Simulation summary

crystal, symmetry, case, method, remark, result, experimental value
MnAt2, C2/m, "neutral Mn-on-At antisite, 36-atom cell", B3PW91, doubtful, computed widest gap near the Fermi level 1.353 eV; computed gap between filled and empty levels 1.353 eV, -
Al5In2As6Sb, R3m, -, HISS, doubtful, computed widest gap near the Fermi level 0.697 eV, -
MoKCs2F6, Fm-3m, -, r2SCAN+D3(BJ)-ATM, -, computed widest gap near the Fermi level 3.035 eV; computed gap between filled and empty levels 3.035 eV, -
ilmenite-type VCuO3, R-3, "Sb-on-vanadium substitution (Sb_V), 1 in 8", DFT (PBEsol), -, computed widest gap near the Fermi level 0.482 eV; computed gap between filled and empty levels 0.482 eV, -
ZrFe2O5, Cmcm, "neutral vacant O site (Vac_O) (next to 3 Fe and 1 Zr), 48-atom cell", DD-RSH-CAM, doubtful, computed widest gap near the Fermi level 2.166 eV, -
hexagonal perovskite barium nickelate, -, "W-on-Ni substitution (W_Ni), 1 in 6", DFT (r2SCAN), -, computed widest gap near the Fermi level 0.935 eV; computed gap between filled and empty levels 0.935 eV, -
hexagonal yttrium indium oxide, P6_3cm, "Ru-on-In substitution (Ru_In), 1 in 6", DFT (PBEsol), doubtful, computed widest gap near the Fermi level 1.010 eV, "undoped YInO3 (P63cm): band gap = 3.8 eV (powder, diffuse reflectance edge)"
ZnAg2SiTe4, I-4, -, DFT (r2SCAN), -, computed widest gap near the Fermi level 1.081 eV; computed gap between filled and empty levels 1.081 eV, -
cubic perovskite barium stannate, -, "S-on-O substitution (S_O), 16.7% S", rMGGAC, "doubtful: the run may have ended in a false, metastable or unconverged electronic or spin state", computed widest gap near the Fermi level 1.173 eV; computed gap between filled and empty levels 1.173 eV, "undoped BaSnO3 (cubic perovskite, Pm-3m): band gap = 3.0 eV (indirect, approximate)"
stannite Cu2CdGeSe4, I-42m, -, HISS, doubtful, computed widest gap near the Fermi level 1.463 eV, band gap = 1.29 eV (300 K)
AlIn2ScN4, R3m, "Ge-on-Al substitution (Ge_Al), 1 in 4", hybrid DFT (HSE06), -, computed widest gap near the Fermi level 1.346 eV; computed gap between filled and empty levels 0.000 eV, -
Pb6S2Se3Te, P-3m1, -, HISS, -, computed widest gap near the Fermi level 0.947 eV; computed gap between filled and empty levels 0.947 eV, -
AgRb5Sb2, R-3m, -, PBEsol+D3(BJ), -, computed widest gap near the Fermi level 0.550 eV; computed gap between filled and empty levels 0.550 eV, -
palmierite-type Nb2Ba3O8, R-3m, -, hybrid DFT (HSE06), -, computed widest gap near the Fermi level 6.150 eV; computed gap between filled and empty levels 6.150 eV, -
Al3GaP3Sb, R3m, -, B3LYP, -, computed widest gap near the Fermi level 1.854 eV; computed gap between filled and empty levels 1.854 eV; shear modulus (Hill average) 47.59 GPa; Young's modulus (Hill average) 116.8 GPa; elastic constant C11 140.9 GPa; elastic constant C12 39.65 GPa, -
BiPbO2F, P2_1/m, "neutral vacant O site (Vac_O) (next to 1 Bi and 3 Pb), 30-atom cell", AK13, doubtful, computed widest gap near the Fermi level 1.458 eV, -
Bi2CuCsS4, P2_1/m, -, SG4, -, computed widest gap near the Fermi level 0.447 eV; computed gap between filled and empty levels 0.447 eV, -
Pb2AlTaO6, Fm-3m, "Sc substituting for Al, 1 in 4", hybrid DFT (HSE06), doubtful, computed widest gap near the Fermi level 3.903 eV; computed gap between filled and empty levels 3.903 eV, -
scheelite-type ScVO4, I41/a, "Ta substituting for V, 1 in 8", DD-RSH-CAM, -, computed widest gap near the Fermi level 5.058 eV; computed gap between filled and empty levels 5.058 eV, "undoped ScVO4 (I41/amd): optical gap = 3.49 eV (77 K, lowest band of the luminescence excitation spectrum)"
orthorhombic MgGeN2, Pna21, "Si substituting for N (site 2 of 2), 1 in 16", DD-r2SCANH, -, computed widest gap near the Fermi level 2.323 eV; computed gap between filled and empty levels 2.323 eV; net spin moment of the cell 1 μB; largest spin moment on one atom 0.291 μB, "MgGeN2 (Pna21): band gap = 4.28 eV (film, optical transmittance)"
In3Ga2Al2Sb7, Cm, -, r2SCAN+rVV10, -, computed widest gap near the Fermi level 0.233 eV; computed gap between filled and empty levels 0.233 eV, -
K3GeSe3, C2/m, "neutral vacant Ge site (Vac_Ge), 28-atom cell", M06-SX, -, computed widest gap near the Fermi level 2.132 eV; computed gap between filled and empty levels 2.132 eV, -
AlGa4P3As2, R3m, -, DD-r2SCANH, -, computed widest gap near the Fermi level 2.177 eV; computed gap between filled and empty levels 2.177 eV, -
Cu2AgPS4, Pmn2_1, "C-on-P substitution (C_P), 25% C", hybrid DFT (HSE06), "doubtful: differences from other cells or methods may come from unequal k-meshes, smearings or other settings", computed widest gap near the Fermi level 2.484 eV, -